Simulation summary

NaLiAl$_{2}$Si$_{4}$O$_{12}$ (No. 5) by PBEsol → volume per atom 10 Å3/atom
AlIn$_{3}$PAs$_{3}$ (No. 6) by MACE-MPA-0 (machine-learned potential) → volume per atom 27 Å3/atom
TiPtSi (Pnma) by PBE → volume per atom 15 Å3/atom
FeB (Pnma) by PET-OMat-S (machine-learned potential) → volume per atom 8 Å3/atom; vs expt.: volume 8.23 Å³/atom (300 K, diffraction)
ordered Na$_{0.75}$Li$_{1.25}$Se (No. 215) by PBE → volume per atom 22 Å3/atom
Al$_{2}$NAs (No. 156) by LDA → volume per atom 16 Å3/atom
B1 ZnO by SevenNet-l3i5 (machine-learned potential) → volume per atom 10 Å3/atom; vs expt.: ZnO (P63mc): volume 11.80 Å³/atom (diffraction)
CSi$_{5}$ (No. 12) by PET-OMat-S (machine-learned potential) → volume per atom 17 Å3/atom
ordered In$_{0.25}$Ga$_{0.75}$Se (No. 11) by PET-OMAD-S+D3(BJ) (machine-learned potential) → volume per atom 24 Å3/atom
Cu$_{2}$GaAlO$_{4}$ (No. 164) by PBEsol → volume per atom 10 Å3/atom
TaCu (No. 187) by PBE → volume per atom 16 Å3/atom
KTlAg6Se4 (Cm) by PBE → volume per atom 25 Å3/atom